We ran DFT (PBEsol) on LiAgAuTaTe4 [P222] and found that its formation energy is -0.31 eV/atom.
When SrMgZnSi2 [P42/mmc, No. 131] is calculated with DFT (PBEsol), the formation energy is -0.33 eV/atom.
We ran LAK on ordered Ge0.5Sn0.5Hf3C3 [R3m, No. 160] (remark: doubtful: it includes the strain energy of another functional's geometry) and found that its formation energy is -0.20 eV/atom.
We ran DFT-LDA on Au6In2Sn [C2/m, No. 12] (remark: doubtful: it includes the strain energy of another functional's geometry) and found that its formation energy is -0.09 eV/atom.
We ran BLYP on Cr4Zn2CS [P-3m1] (remark: not the ground state; doubtful: it includes the strain energy of another functional's geometry) and found that its formation energy is 0.13 eV/atom.
When Ca3PSb [Pmmn, No. 59] is calculated with DFT (r2SCAN), the formation energy is -1.27 eV/atom.
We ran DFT (PBEsol) on Mn4Pt5 [I4/mmm] and found that its formation energy is -0.21 eV/atom.
We ran DFT-LDA on CI3F3Si [C2/m, No. 12] (remark: doubtful: it includes the strain energy of another functional's geometry) and found that its formation energy is -1.22 eV/atom.
We ran PET-OMAD-S (machine-learned potential) on CuIn6Sb2 [P-62m, No. 189] (P-62m order with 42% unlike pairs) and found that its formation energy is 0.08 eV/atom.
We ran MACE-MPA-0 (machine-learned potential) on PdCu4Ga [F-43m, No. 216] and found that its formation energy is -0.06 eV/atom.
When Sn2GeN [P63/mmc] is calculated with LAK (remark: doubtful: it includes the strain energy of another functional's geometry), the formation energy is 0.68 eV/atom.
When Zr4Hg [C2/m, No. 12] is calculated with DFT-LDA (remark: doubtful: it includes the strain energy of another functional's geometry), the formation energy is -0.16 eV/atom.
When ordered BaAg2SnSe0.5S2.5Te [P1, No. 1] is calculated with DFT (r2SCAN) (remark: doubtful: it includes the strain energy of another functional's geometry), the formation energy is -0.83 eV/atom.
When UAs [P63/mmc, No. 194] (started as wurtzite) is calculated with DFT-LDA, the formation energy is 0.10 eV/atom. Experimentally, UAs (Fm-3m) has a formation enthalpy of -234.3 kJ/mol (298.15 K, National Bureau of Standards selected thermochemical value).
We ran DFT (PBEsol) on Fe4Ni5 [I4/mmm] and found that its formation energy is -0.03 eV/atom.
We ran DFT-LDA on NaBBr4 [Cmcm, No. 63] and found that its formation energy is -1.12 eV/atom.